Computed values

* Co₇Ge (No. 25): r2SCAN lowest antisite pair formation energy 0.04 eV
* Ba₂GeHfO₆ (No. 225): HSE06 magnetic moment per atom 0.00 μB per atom
* La₂S₁₀ScZr₄ (No. 12): r2SCAN volume 21.1 Å³/atom
* Ga₆In₆IrLa₄ (No. 229): r2SCAN B_0 68 GPa
* La₂NaO₁₁Sb₃ (No. 201): a learned potential, on slabs that it relaxed and DFT didn't weighted surface energy ⟨γ⟩ from the Wulff construction (slabs optimised with an ML potential, not with DFT) 1.41 J m⁻², area fraction of the dominant facet family in the Wulff shape (MLIP-relaxed slabs, no DFT relaxation) 68 %, equilibrium morphology flatness from MLFF-optimised slabs without DFT re-optimisation 1, Wulff shape elongation (MLIP-relaxed slabs, no DFT relaxation) 1, Wulff shape sphericity (MLIP-relaxed slabs, no DFT relaxation) 0.97
* KGdO2 (R-3m): r2SCAN shear modulus 50 GPa, E 126 GPa
* GaInN₂OZn (010) surface (No. 9): r2SCAN γ_surf 1.44 J m⁻²
* F₈Na₃Ta (No. 15): r2SCAN volume 12.1 Å³/atom [experiment: volume 12.28 Å³/atom (153 K, diffraction)]
* CuO₃ScZn (No. 160): DD-r2SCANH with spin-orbit coupling calculated bandgap energy 3.52 eV
* Ca₂ScSi₂ (No. 127): r2SCAN volume 23.9 Å³/atom
* Zr3AgHg2 (Cmmm): r2SCAN volume 20.8 Å³/atom
* AlMg₃PSb₂ (100) surface (No. 20): r2SCAN+rVV10 ionization potential 5.27 eV
* LaO₄Ta (100) surface (No. 61): r2SCAN γ_surf 1.06 J m⁻²
* GaKO₂ (No. 166): r2SCAN+rVV10 ρ 4.90 g/cm³, E_coh 4.38 eV atom⁻¹ [experiment: GaKO2 (Pbca): density 3.78 g/cm³]
* Os₄Zr₅ (No. 217): r2SCAN weighted surface energy γ̄ (Wulff shape) 2.25 J m⁻², equilibrium morphology flatness 1, degree of elongation of the equilibrium particle shape 1, particle sphericity from the Wulff construction 0.97, formation energy of a 5-nanometer particle -0.200 eV atom⁻¹
* Li4MoO5 (P-1): r2SCAN+U formation energy per atom -2.25 eV atom⁻¹